Calculated properties

## Hf<sub>6</sub>C<sub>2</sub>O [P-31m, No. 162]
HISS results
calculated band gap: 0.0 eV

## AsTe<sub>2</sub> [P-3m1, No. 164]
HSEsol+SOC results
calculated band gap: 0.0 eV

## CuPtBa<sub>2</sub>Sb<sub>2</sub> [P-6m2, No. 187]
HSE results
calculated band gap: 0.0 eV

## TaKO<sub>3</sub> [Pm-3m, No. 221], +1.5% [110] uniaxial strain
ωB97X results
calculated band gap: 8.4 eV
measured: TaKO3 (Pm-3m): band gap = 3.5 eV (n-type)

## ZrTe [P4/nmm, No. 129], biaxial ε<sub>∥</sub> = -2.4%, (001) plane
TPSS results
calculated band gap: 0.0 eV

## Al3InTe4 [I-42m]
HISS results
calculated band gap: 0.2 eV

## Nb<sub>2</sub>TaAsSb<sub>2</sub> [Imm2, No. 44]
HSE results
calculated band gap: 0.0 eV

## HgPt<sub>4</sub> [R-3m, No. 166]
HSE results
calculated band gap: 0.0 eV

## CaAlSnH [P3m1]
r²SCAN results
calculated band gap: 0.7 eV

## ordered In<sub>0.8</sub>Al<sub>0.2</sub>P [I-4m2, No. 119]
GW (G₀W₀@r2SCAN) results
calculated band gap: 1.8 eV
measured: In0.8Al0.2P (P63mc): band gap = 1.8 eV (nanostructure, 300 K, broad cathodoluminescence peak assigned to the shell)

## Zn₄SSeTe₂ [Cm], +3% uniaxial deformation along [010]
r²SCAN results
calculated band gap: 0.8 eV

## CsHO [Cmc2<sub>1</sub>, No. 36]
DFT-LDA results
calculated band gap: 3.7 eV

## ZnPtF<sub>4</sub> [I-4, No. 82], using the PdZnF<sub>4</sub> cell parameters
CAM-B3LYP results
remark: doubtful: it relaxed to a cell whose proportions differ from the given one's by over 8%
calculated band gap: 6.8 eV

## TaNbSi3C5 [P3m1], at 4.5 GPa
HISS+SOC results
calculated band gap: 0.0 eV

## ZnMgFr<sub>2</sub>I<sub>6</sub> [P-3m1, No. 164]
DD-r2SCANH results
calculated band gap: 4.3 eV

## V<sub>3</sub>Ge<sub>2</sub>Sn [P3m1, No. 156]
HSE results
remark: doubtful
calculated band gap: 0.0 eV

## Ba2PbO4 [Pbam]
HSE results
calculated band gap: 2.6 eV
measured: Ba2PbO4 (tetragonal, I4/mmm): band gap = 1.7 eV (powder)

## ZnLiRbF<sub>6</sub> [P312, No. 149], -1.5% [0001] uniaxial strain
DFT-LDA results
calculated band gap: 0.0 eV

## InLaAl<sub>2</sub>Si [I4mm, No. 107]
optB88-vdW results
calculated band gap: 0.0 eV

## GaIn<sub>2</sub>PAs<sub>2</sub> [P3m1, No. 156]
WC results
calculated band gap: 0.0 eV

## HfSrF<sub>6</sub> [Fm-3m, No. 225], starting from the Fm-3m structure
HSE results
calculated band gap: 9.3 eV

## CuCd<sub>4</sub> [I4/mmm, No. 139], using the Au<sub>4</sub>Cu cell parameters
HSE12 results
calculated band gap: 0.0 eV

## MgHg2Zn2S5 [Imm2]
HSE results
calculated band gap: 1.7 eV

## AuIr<sub>2</sub>Ca<sub>3</sub> [P4/mmm, No. 123]
r²SCAN results
calculated band gap: 0.0 eV